Simulation summary

SevenNet-0 (machine-learned potential) run on sodium bismuth tin oxide NaBiSn2O6 (P4mm) finished: V/N = 14.0 A^3/atom
BLYP run on TiHI (P63/mmc) finished: magnetic moment = 0.67 Bohr magnetons per atom
PBEsol run on Ga5AlN6 (Cm), -1.6% biaxial strain in the (001) plane finished: maximum first-shell bond length around aluminum = 1.892 Å, lattice strain perpendicular to the (001) planes = 1.209 %
SevenNet-0 (machine-learned potential) run on scandium indium gallium nitride ScIn4GaN6 (P3m1) finished: B0 = 124 GPa
r2SCAN run on hafnium titanium iridium silicide Hf2Ti5IrSi8 (Pm) finished: minimum distance from Si to its nearest neighbors = 2.379 Å, maximum first-shell bond length around silicon = 3.051 Å
LDA run on AuInClBr (Amm2) finished: calculated band gap = 0.00 eV
PBE run on Y-Co-Ni compound Y6CoNi (Pmc21) finished: formation energy from the elements = -0.20 eV per atom
MACE-MPA-0 (machine-learned potential) run on hcp Ni (P63/mmc), +0.8% uniaxial deformation along [1-100] (remark: without LO-TO splitting) finished: highest-frequency Γ mode without LO–TO splitting = 284 cm⁻¹
PBEsol run on NbPtNi2Si4 (Pm) finished: formation energy from the elements = -0.46 eV per atom
PBE run on Sr2NiMoO6 (Fm-3m), at 4.5 GPa finished: highest spin moment of any atom = 1.570 μB [measured: Sr2NiMoO6 (I4/m): ordered moment = 1.88 μB (for Ni, at 20 K, by neutron diffraction, on a powder)]
PBE+U run on BaMn2Sb2O8 (R-3) finished: magnetic moment = 0.00 Bohr magnetons per atom
PET-OMAD-S (machine-learned potential) run on η-AuSn4 (Ccce), ε_biax = +1.6% in the (010) plane finished: E(ε) − E(0) = 2.673 meV per atom, average in-plane stress (tensile positive) = 1.077 GPa